Formula & Symmetry & System & measured & Functional & Remark & Calculated bandgap energy [eV] \\
\hline
tetragonal Co$_4$PdPt$_3$ & P4mm & spins ferromagnetic & - & DFT-HSE06 & - & 0.00 \\
tetragonal Cs$_3$SO$_4$F & I4/mcm & - & - & DFT-PBEsol & - & 5.31 \\
monoclinic CdCu$_2$SiSSe$_3$ & Cm & - & - & DFT-HSE06 & - & 1.70 \\
monoclinic WTi$_2$Se$_6$ & C2/m & - & - & TASK & - & 0.00 \\
triclinic C$_{22}$H$_{24}$S$_2$ & P-1 & at 3 GPa & - & M08-SO & - & 5.45 \\
UIr2Ge2 & I4/mmm & +1% biaxial strain in the (001) plane & - & optB86b-vdW & not the ground state & 0.00 \\
triclinic C$_{10}$H$_{14}$O$_4$Ni & P-1 & - & - & r²SCAN+rVV10+SOC & - & 1.77 \\
LuInSn2 & P4/nmm & +1.5% shear strain between [110] and [001] & - & DFT-HSE06 & - & 0.00 \\
tetragonal Al$_4$GaP$_5$ & I-4m2 & on the lattice of GaAl4As5 & - & DFT-HSE06 & - & 2.45 \\
tetragonal GaAlAg$_2$Se$_4$ & I-4 & -0.8% biaxial strain in the (001) plane & - & HSE06@PBE & - & 1.79 \\
monoclinic Ag$_2$CeK$_2$S$_4$ & C2/m & -4.5% uniaxial strain along [001] & - & TPSS & - & 0.50 \\
hexagonal CdKCO$_3$F & P-6m2 & - & optical gap = 5.11 eV (powder, diffuse reflectance) & HSE06@PBE & - & 3.76 \\